Simulation summary

monoclinic Au3Na3H4F2 (Cm) was studied in vdW-DF2, where its calculated bandgap energy equals 2.71 eV. Within HSE, monoclinic CdSbP (C2) is found to have a calculated bandgap energy of 0.82 eV. CoSn2 (Fm-3m) (+1% biaxial strain in the (001) plane) was studied in SCAN+rVV10, where its density of states within about 0.2 eV of the Fermi energy equals 0.555 states/eV per atom, its average vF equals 5.873 10⁵ m/s, its strain energy per atom equals 3.337 meV atom⁻¹ and its mean in-plane stress σ∥ (positive = tensile) equals 1.972 GPa. Within HSE, tetragonal CdCuAgGeS4 (I-4) is found to have a formation energy of -0.49 eV atom⁻¹. Within GGA-PBEsol, orthorhombic Ni2SmP2 (Fmmm) (under biaxial strain of +3% in the (001) plane) is found to have a calculated bandgap energy of 0.00 eV. Ba2SrF6 (Immm) was studied in GGA-PBEsol (remark: without LO-TO splitting), where its highest-frequency Γ mode without LO–TO splitting equals 313 1/cm. NaLi5 (P-62m) was studied in DFT-LDA, where its density of states within about 0.4 eV of the Fermi energy equals 0.467 states/eV per atom, its ω_max(Γ) of the simulation cell equals 289.1 1/cm and its ΔH_mix from the P63/mmc end members Na and Li equals 29.44 meV atom⁻¹. Within rVV10, trigonal Sn3STe5 (P3m1) is found to have a density of states within about 0.2 eV of the Fermi energy of 0.636 states/eV per atom. triclinic Sc2Sr2Si2PN5 (P1) was studied in MACE-MPA-0+D3(BJ) (machine-learned potential), where its lowest zone-centre optic mode frequency (negative when imaginary) equals 89.55 1/cm. Within r²SCAN, CsRb5Au2Br4 (C2/m) (-1.5% biaxial strain in the (001) plane) is found to have a static dielectric constant ε0 of 5.2. NaInS2 (P-3m1) was studied in HSE, where its CBM effective mass equals 0.21 m_e. rhombohedral TlNaSe2 (R3m) (in the unit cell of NaInSe2) was studied in r²SCAN0, where its calculated lowest direct bandgap equals 1.695 eV. monoclinic BiAsTe (C2/m) (at p = 1 GPa) was studied in rVV10 (remark: without LO-TO splitting), where its highest-frequency Γ mode without LO–TO splitting equals 203 1/cm. hexagonal W2ZrC (P63/mmc) was studied in HSE, where its formation energy equals 0.05 eV atom⁻¹. 3R-niobium disulfide (under biaxial strain of -0.5% in the (0001) plane) was studied in GFN1-xTB (tight binding) (remark: doubtful: it relaxed to a cell whose proportions differ from the given one's by over 8%; without LO-TO splitting), where its highest-frequency Γ mode without LO–TO splitting equals 346 1/cm. As measured, unstrained NbS2 (3-layer polytype, R3m) has a highest zone-centre phonon of 450 cm⁻¹ (Raman spectroscopy). tetragonal ZnCuBa4 (P4/mmm) was studied in PET-OMat-S (machine-learned potential), where its cell volume per atom equals 41.9 Å³/atom. monoclinic Ge3Si6C (Cm) was studied in GFN1-xTB (tight binding), where its lowest zone-centre optic mode frequency (negative when imaginary) equals 55.29 1/cm. Within HSE, Ir2MnGa (P4/mmm) (on the lattice of Ir2ZnGa) is found to have a density of states within about 0.2 eV of the Fermi energy of 0.229 states/eV per atom, a spin polarization near EF of 48.24 % and a highest spin moment of any atom of 4.160 μB. rhombohedral Li2RbAs (R3m) was studied in r²SCAN, where its cell volume per atom equals 27.1 Å³/atom. orthorhombic AgNa2As (Cmcm) was studied in GGA-PBEsol, where its cell volume per atom equals 22.4 Å³/atom. When AgNa2As (C2221) is measured, the volume is 22.60 Å³/atom (diffraction). Within r²SCAN, orthorhombic ordered CaMg0.5Cd0.5O2 (Cmmm) is found to have a cell volume per atom of 12.5 Å³/atom. orthorhombic ordered CuSn0.5Si0.5O3 (Pmm2) was studied in rVV10 (remark: not the ground state; doubtful: the gap is so narrow that the bands may be crossed or inverted), where its calculated bandgap energy equals 0.04 eV. tetragonal GaZrGe2 (I4/mmm) was studied in GGA-PBEsol, where its calculated bandgap energy equals 0.00 eV. Within TPSS, B20 AlPt (P213) (+3.6% axial strain in the [111] direction) is found to have a density of states within about 0.2 eV of the Fermi energy of 0.216 states/eV per atom, a strain energy per atom of 11.24 meV atom⁻¹ and a σ (uniaxial, tension positive) of 6.655 GPa. Within GGA-PBEsol, Ti5S4 (I4/m) is found to have a bulk modulus of 105 GPa. orthorhombic ordered PbS0.25Se0.5Te0.25 (Cmmm) was studied in MS1 (remark: doubtful), where its hole effective mass mh* harmonically averaged over directions equals 0.119 m_e. Fe2IrAl3 (P4/mmm) was studied in HSE, where its calculated bandgap energy equals 0.00 eV. trigonal VWN (P3m1) was studied in SOGGA, where its product of resistivity and electron mean free path in the ab plane equals 6.023 10⁻¹⁶ Ω m² and its (ρλ)_c equals 5.078 10⁻¹⁶ Ω m². Within r²SCAN, ZrNb2N (P4/nmm) is found to have a lowest zone-centre optic mode frequency (negative when imaginary) of 84.59 1/cm. tetragonal In2Te5 (diindium pentatelluride) (I4/m) (under biaxial strain of -4.5% in the (001) plane) was studied in GGA-PBEsol, where its lowest zone-centre optic mode frequency (negative when imaginary) equals 33.77 1/cm. Within HSE, K2PdF6 (P-3m1) is found to have a calculated lowest direct bandgap of 4.565 eV. Within SOGGA, tetragonal ZrSr2Ba4O8 (I4/mmm) (remark: doubtful: it includes the strain energy of another functional's geometry) is found to have a ΔE_mix vs. Fm-3m Sr6ZrO8 and Fm-3m Ba6ZrO8 of 26.08 meV atom⁻¹.